Simulation summary

Hf4CN3 (Pm-3m), neutral N-on-C antisite defect, 32-atom supercell, referenced to the pure elements by GGA-PBE => formation enthalpy -1.1 eV
TiSn2S3Se3 (P3m1), neutral Sn vacancy (site 1 of 2), 36-atom cell, from the pure elements by DFT-LDA (remark: doubtful: it includes the strain energy of another functional's geometry) => formation enthalpy 2.9 eV
Mg2CdO3 (I4/mmm), (110) surface, 8.9 Å slab by GGA-PBEsol => computed Eg^dir 2.156 eV
ordered Na2Si0.5Ge0.5S3 (Cm) by r2SCAN meta-GGA => harmonic average of the effective mass of holes over crystal directions 1.546 mₑ
δ-MoN (P63mc), O substituting for N (site 2 of 2), 12.5% O by revPBE => N(E) within ~0.4 eV of EF 0.391 states/eV per atom
ordered InBr0.5I0.5 (Amm2), (110) surface, 9.8 Å slab by GGA-PBEsol => EA 3.6 eV
ordered GaTe0.5Se0.25S0.25 (P3m1) by HSE06@PBE => computed E_gap 0.6 eV
3R-NbSe2 (R3m), two-dimensional (2D) nanosheet, 4 monolayers by PBE+D3(BJ) => work function Φ 5.5 eV [observed: NbSe2 (P63/mmc): work function 5.9 eV]